DFT results

HfGa2-type Al<sub>2</sub>Ti by vdW-DF-cx → density of states within about 0.4 eV of the Fermi level 0.460 states/eV per atom
AgCuSbO<sub>3</sub> [Pc], at 2.5 gigapascals by r2SCAN → calculated smallest direct gap 1.414 eV
D03 SnNi<sub>3</sub>, at 8 gigapascals by r2SCAN → volume 12.1 Å³/atom; vs measured: SnNi3 (Fm-3m) at ambient pressure: volume = 13.37 Å³/atom (diffraction)
HfNb3O8 [R-3m] by MACE-MPA-0 (machine-learned potential) (remark: without LO-TO splitting) → top optical phonon 541 cm-1
Y<sub>2</sub>SeO<sub>6</sub> [I-42m] by MACE-MPA-0 (machine-learned potential) → volume 14.1 Å³/atom
Ta<sub>2</sub>PbK<sub>2</sub>O<sub>7</sub> [I4/mmm] by LDA (remark: without LO-TO splitting) → top optical phonon 814 cm-1
Ni<sub>2</sub>TaB<sub>4</sub> [Immm], at 4.5 gigapascals by r2SCAN → volume 8.4 Å³/atom
Zn<sub>3</sub>Cd<sub>3</sub>SeTe<sub>5</sub> [P3m1] by PBE0@PBE → calculated band gap 1.67 eV